Simulation summary

According to PBEsol, a sheet of NbSe2Br2 (space group P-1) (1 layer) has an E_vac − E_VBM of 5.25 eV.
According to HSE06, the neutral Ca_Ba defect in cubic Ba3CaH8 (space group Pm-3m) (48-atom supercell) has a calculated max. energy gap near E_F of 1.510 eV and a calculated electronic gap between occupied and empty levels of 1.510 eV.
At the MACE-MPA-0 (machine-learned potential) level, the neutral H_i defect in lonsdaleite Si (36-atom cell, chemical potentials of the pure elements) shows an E_form of 1.10 eV.
According to PW91, the neutral Vac_Te defect (next to 2 Bi and 1 Sb) in a sheet of BiSbSeTe2 (20-atom cell, chemical potentials of the pure elements) (remark: doubtful: it includes the strain energy of another functional's geometry) has an E_form of 1.29 eV.
At the PBEsol+D3(BJ)-ATM level, cubic Zn3HgTe4 (space group P-43m) shows a Voigt–Reuss–Hill shear modulus of 20.80 GPa, a VRH-averaged elastic modulus E of 55.18 GPa, a HgTe–ZnTe mixing energy (F-43m endmembers as reference) of 9.447 meV/atom, a Poisson's ratio ν_H in the Hill approximation of 0.327, a longitudinal sound velocity v_l (polycrystalline) of 3.495 km/s and a polycrystalline shear wave velocity of 1.774 km/s.
According to LDA, Y5InN6 (space group C2/m) has an electron effective mass of 0.27 m₀.
At the PBEsol level, In5GaAs6 (space group Amm2) shows a lattice parameter a of 16.59 Å, a b-axis lattice constant of 5.595 Å and a c of 5.744 Å.
According to r2SCAN, tetragonal FePt2Hg (110) (space group P4/mmm) (4.1 Å thick layer) (remark: doubtful: it includes the strain energy of another functional's geometry) has a γ_surf of 1.50 J/m2.
Experiment gives bulk YTaO4 (C2/c) a band gap of 5.0 eV (transmittance). At the HSE06@PBE level, M'-YTaO4 (010) (5.4 Å thick layer) shows a calculated lowest direct bandgap of 6.632 eV.
According to MACE-MPA-0 (machine-learned potential), the neutral Ni_As defect in tetragonal SrNi2As2 (space group I4/mmm) (biaxially strained by +3% in the (001) plane (ordered-cell indices), supercell of 25 atoms, chemical potentials of the pure elements) has an E_form of 1.48 eV.
According to optB86b-vdW, the neutral Vac_Zn defect in orthorhombic Mg5ZnO6 (space group Amm2) (48-atom supercell) has a largest single-site spin moment (m_max) of 0.001 Bohr magnetons.
According to GFN1-xTB (tight binding), monoclinic SnGe2Si21 (space group Cm) has a calculated band gap E_g of 0.32 eV.
At the PBE level, tetragonal Zn5S2Se2Te (space group I-4m2) shows a Voigt–Reuss–Hill shear modulus of 27.71 GPa, a VRH-averaged elastic modulus E of 71.81 GPa, a C11 of 104.0 GPa, a C12 of 26.67 GPa and a C13 of 46.79 GPa.
At the EAM (force field) level, L12 Ag3Au (space group Pm-3m) shows a bulk modulus B_0 of 113 GPa.
According to PBE, cubic SiSn (110) (space group F-43m) (12.7 Å layer with hydrogen surface passivation) (remark: doubtful: it includes the strain energy of another functional's geometry) has an E_surf with the bulk solid and H2 molecules as reference states of 0.295 J/m2.
According to PBE, orthorhombic FeB (001) (space group Cmcm) (4.4 Å thick layer) has a magnetic moment of 0.77 μ_B/atom.